Computed values

compound & symmetry & system & method & remark & result & measured \\
\hline
ordered Sn$_{0.5}$Si$_{0.5}$C$_{4}$ & P1, triclinic & P1 ordering, 60% unlike pairs & PET-OMat-S (machine-learned potential) & - & ΔE relative to the Cm configuration 38.94 meV per atom & - \\
wurtzite AlN & P63mc & -1.5% biaxial strain in the (0001) plane & PBE & - & out-of-plane strain ε$_{⊥}$ for the (0001) orientation 0.797 % & - \\
ordered Hf$_{0.5}$Zr$_{1.5}$Cu & P2/m, monoclinic & [001]–[010] shear strain: +3% & r2SCAN & - & near-Fermi-level density of states (DOS, window half-width ≈ 0.4 eV) 0.615 states/eV per atom & - \\
Na$_{2}$BiSbO$_{6}$ & R3, rhombohedral & +2% isotropic strain within the (0001) plane & PBE & - & out-of-plane strain ε$_{⊥}$ for the (0001) orientation -1.089 % & - \\
HgZnSTe & R3m & - & r2SCAN & - & average volume per atom 27 Å3/atom & - \\
PtFeNi6 & Fm-3m & - & EAM (force field) & - & average volume per atom 11 Å3/atom & - \\
Co$_{3}$NiGeSi$_{3}$ & R3, rhombohedral & +2% biaxial strain parallel to (0001), zero out-of-plane strain & PBE & - & near-Fermi-level density of states (DOS, window half-width ≈ 0.2 eV) 0.406 states/eV per atom & - \\
Na$_{6}$ZnSn$_{2}$ & C2/m, monoclinic & +3.6% isotropic strain within the (010) plane & PBEsol & - & average volume per atom 29 Å3/atom & unstrained Na6ZnSn2 (C2/m): volume = 28.26 Å³/atom (293 K, diffraction) \\
KLaRu$_{2}$O$_{6}$ & Amm2, orthorhombic & +3% isotropic strain within the (001) plane & PBEsol & without LO-TO splitting & highest Γ-point phonon frequency 682 cm^-1 & - \\
PtNi$_{3}$Ge$_{2}$Si$_{2}$ & Pm, monoclinic & at p = 6 GPa & WC & - & near-Fermi-level density of states (DOS, window half-width ≈ 0.2 eV) 0.314 states/eV per atom & - \\
LiPd$_{2}$Sn & Fm$\bar{3}$m, cubic & - & LDA & - & heat of formation -0.7 eV/atom & - \\
Na2TaNbO6 & P4/m & - & HSE06@PBE & - & theoretical bandgap energy 3.8 eV & - \\
TiSeTe & - & sheet & LDA & - & ionization potential 5.7 eV & - \\
InScO3 & R3c & at 15 GPa & LDA & doubtful & hole conductivity effective mass (directional harmonic mean) 1.860 m_0 & - \\
FeNbO4 & Cmmm & +2% biaxial strain in the (001) plane & PBE & not the ground state & net magnetic moment μ 0.8 μB per atom & - \\
Ni2GeSi & P21/m & - & PBEsol & - & average volume per atom 12 Å3/atom & - \\
PdPtPI & P3m1, trigonal & - & SevenNet-0 (machine-learned potential) & - & lowest ω$_{opt}$(Γ) (< 0 if imaginary) -32.53 cm^-1 & - \\
MgMn2S4 & Fd-3m & -4.5% uniaxial strain along [110] & PBE & - & net magnetic moment μ 0.6 μB per atom & - \\
zinc-blende AlP & F-43m & - & PBE & - & theoretical bandgap energy 1.6 eV & band gap = 2.45 eV (zincblende, 298 K, indirect) \\
wurtzite AlSb & P6$_{3}$mc, hexagonal & - & PBE+D3 & - & theoretical bandgap energy 1.0 eV & AlSb (F-43m): band gap = 1.58 eV (indirect) \\
WMo3Te8 & Imm2 & +1% biaxial strain in the (010) plane & r2SCAN+rVV10 & doubtful & electron effective mass 0.51 m_0 & - \\
Al$_{3}$As$_{2}$Sb & P3m1, trigonal & - & PBEsol & - & average volume per atom 25 Å3/atom & - \\
SnGeSi$_{4}$O$_{12}$ & C2, monoclinic & +2% isotropic strain within the (001) plane & PET-OMat-S (machine-learned potential) & - & average volume per atom 15 Å3/atom & - \\
ZrW$_{3}$N$_{4}$ & C2/m, monoclinic & - & r2SCAN & doubtful: it includes the strain energy of another functional's geometry & heat of formation -0.4 eV/atom & - \\